{"formula": "Cu3Zn", "sg": "#194", "xc": "PBEsol", "density of states within about 0.2 eV of the Fermi level [states/eV per atom]": 0.268}
{"formula": "MgSnAsSb", "sg": "#160", "xc": "PBEsol", "remark": "doubtful: the gap is so narrow that the bands may be crossed or inverted", "calculated smallest direct gap [eV]": 0.112}
{"formula": "MgHgZn2Te4", "sg": "I-42m", "xc": "r²SCAN+D3(BJ)", "calculated smallest direct gap [eV]": 1.419}
{"formula": "Au3Cu", "sg": "#25", "xc": "r2SCAN", "volume [Å³/atom]": 16.3, "experiment": "Au3Cu (Pm-3m): volume 15.76 Å³/atom (diffraction)"}